Formula & Symmetry & Functional & Volume [Å³ per atom] & experimental value \\
\hline
Ca2FeIr3Ge4 & P-4m2 & r2SCAN & 17.9 & - \\
tetragonal K2CuIBr6 & I4/mmm & r2SCAN+rVV10 & 33.7 & - \\
rhombohedral FrBa2Zn2F9 & R3m & r2SCAN & 15.4 & - \\
monoclinic AgMnInTe3 & Cm & r2SCAN+rVV10 & 32.5 & - \\
tetragonal CaCu2F8 & I422 & r2SCAN & 13.2 & - \\
Sc2Zr3 & R-3m & r2SCAN & 23.8 & - \\
K4Mn3F10 & I4/mmm & r2SCAN+U & 15.4 & - \\
Sc3GeS2 & P-3m1 & r2SCAN & 18.9 & - \\
tetragonal Sc2CoPd & P4/mmm & r2SCAN & 16.7 & - \\
monoclinic ZrTiIr2Bi2 & Pm & r2SCAN & 21.4 & - \\
cubic BaAg4In & F-43m & r2SCAN & 22.7 & - \\
triclinic Fe6V12O35 & P1 & r2SCAN+U & 11.6 & - \\
trigonal TlGeVCl6 & P312 & r2SCAN+U+rVV10 & 28.2 & - \\
FrMoBr6 & C2/c & r2SCAN+U+rVV10 & 32.4 & - \\
Sr3In9Sn2 & Immm & r2SCAN & 28.9 & - \\
Ba2Pt3Zn & Pmm2 & r2SCAN & 26.1 & - \\
monoclinic NpICl3 & P21/m & r2SCAN+rVV10 & 33.3 & - \\
rhombohedral K3Y3PuS8 & R-3m & r2SCAN+rVV10 & 27.2 & - \\
Sr2Pd3PtSi4 & P-4m2 & r2SCAN & 18.5 & - \\
tetragonal LaMgIrSi2 & I-4m2 & r2SCAN & 18.7 & - \\
hexagonal SrRh2Ga9 & P6/mmm & r2SCAN & 18.5 & - \\
orthorhombic La3Ag2Zn2 & Immm & r2SCAN & 25.9 & - \\
ScMg2Au4Zn & R-3m & r2SCAN & 17.5 & - \\
monoclinic C12H12AlCl2N & P21 & r2SCAN+rVV10 & 10.9 & - \\
alpha-Tl4CrI6 & - & r2SCAN+U+rVV10 & 36.0 & Tl4CrI6 (Cccm): volume = 35.57 Å³/atom (diffraction) \\
tetragonal Ho2Re3Si5 & P4/mnc & r2SCAN & 16.4 & - \\
monoclinic AgCu4F8 & C2/m & r2SCAN & 14.8 & - \\
orthorhombic K2NaLiSe2 & Ibam & r2SCAN+rVV10 & 26.1 & - \\
hexagonal MnAu12Zn3 & P-6m2 & r2SCAN & 16.7 & - \\
monoclinic Na2CuF6 & P21/c & r2SCAN & 12.7 & - \\
SrLa3MgAlO8 & Amm2 & r2SCAN & 13.2 & - \\
tetragonal Cu3AlTe4 & I-42m & r2SCAN+rVV10 & 25.8 & - \\